First-principles data

MACE-MPA-0 (machine-learned potential) gives rhombohedral Ba4O3 (R-3m, no. 166) (at a pressure of 4 GPa) a volume of 25 Å³/atom.

AM05 gives rhombohedral V3Mo3Sb2 (R32, no. 155) (remark: doubtful: it includes the strain energy of another functional's geometry) a formation energy of -0.1 eV/atom.

PBEsol predicts that triclinic Ti3VMo4Pd4 (P-1, no. 2) has a longitudinal speed of sound in a polycrystal of 5.876 km/s, a transverse speed of sound in a polycrystal of 3.031 km/s and an elastic Debye temperature of 410.5 K.

rev-vdW-DF2 predicts that triclinic PbCd3Se2S2 (P1, no. 1) (P1 ordered phase, 68% dissimilar pairs) (remark: doubtful: it includes the strain energy of another functional's geometry) has an energy relative to the Cm order with 64% unlike pairs of 3.143 meV/atom.

r2SCAN+rVV10 gives orthorhombic Ta3VIr2 (Fmm2, no. 42) a density of states within about 0.2 eV of the Fermi level of 0.854 states/eV per atom.

PBEsol+D3 gives monoclinic CdN6 (P21/c, no. 14) (remark: doubtful: it includes the strain energy of another functional's geometry) a formation energy of 0.3 eV/atom. As measured, CdN6 (Pbca) has a formation enthalpy of 107.8 kcal/mol (298 K).

SOGGA gives VWMoPd (I4mm) a density of states within about 0.4 eV of the Fermi level of 0.709 states/eV per atom.

HSE06@PBE gives ZrSnS2Se2 (P3m1) (-2.4% biaxial strain in the (0001) plane) a calculated smallest direct gap of 1.989 eV.

PET-OMat-S (machine-learned potential) gives orthorhombic MoWTl2O8 (Pmmm, no. 47) (remark: doubtful: it relaxed to a cell whose proportions differ from the given one's by over 8%) an energy relative to the Immm order of 3.491 meV/atom.

MGGAC predicts that C18H16Cl2N4O2S2 (P-1) (remark: doubtful) has an electron effective mass of 2.94 m_e.

r2SCAN+SOC gives trigonal Hf4NbS8Te2 (P3m1, no. 156) (uniaxially strained by +2% along [11-20]) a calculated band gap of 0.0 eV.

PBEsol gives tetragonal Hg2PoTe (P4/mmm, no. 123) a lowest optical phonon at the zone centre (negative if imaginary) of 18.56 cm⁻¹.

PBEsol gives rhombohedral Be2Zn3S3Te2 (R3m, no. 160) (sheared by +5.4% between the [0001] and [1-100] axes) a hole mass (harmonic mean over directions) of 0.311 m_e, an energy relative to the unstrained cell of 5.104 meV/atom and a shear stress of 1.480 GPa.

r²SCAN predicts that monoclinic MoAs2 (C2/m, no. 12) (+2% isotropic strain within the (010) plane) has a volume of 17 Å³/atom. Experimentally, unstrained MoAs2 (C2) has a volume of 16.77 Å³/atom (diffraction).

r²SCAN gives orthorhombic Zn5CdGeO8 (Immm, no. 71) a calculated band gap of 1.2 eV.

PET-OMat-S (machine-learned potential) gives hexagonal La12NiAuIn4 (P-62m, no. 189) a volume of 32 Å³/atom.

mBJ predicts that monoclinic Mg3WN4 (C2/m, no. 12) (+1% (001) biaxial strain, out-of-plane dimension fixed) has a calculated band gap of 2.9 eV.

PBEsol gives orthorhombic Hf3W (Immm, no. 71) a volume of 20 Å³/atom.

HSE06+D3 gives cubic SiCl4 (I-43m, no. 217) a volume of 37 Å³/atom.

PBEsol gives rhombohedral Hg3Ga2O6 (R-3c, no. 167) (remark: doubtful) a hole mass (harmonic mean over directions) of 2.456 m_e.

HSE06 predicts that tetragonal YAgSe2 (P-421m, no. 113) has a calculated smallest direct gap of 1.879 eV.

AM05 predicts that orthorhombic ZnSiO3 (Ibam, no. 72) has a long-wavelength refractive index (mean over directions) of 1.631. When ZnSiO3 (amorphous) is measured, the refractive index is 1.65 (at 589 nm).

MACE-MPA-0+D3(BJ) (machine-learned potential) gives monoclinic Na2UO3 (C2/m, no. 12) a formation energy of -2.6 eV/atom.

LDA predicts that orthorhombic Al5GaP5As (Pmm2, no. 25) (sheared by +6.75% between the [001] and [010] axes) has an electron effective mass of 0.32 m_e.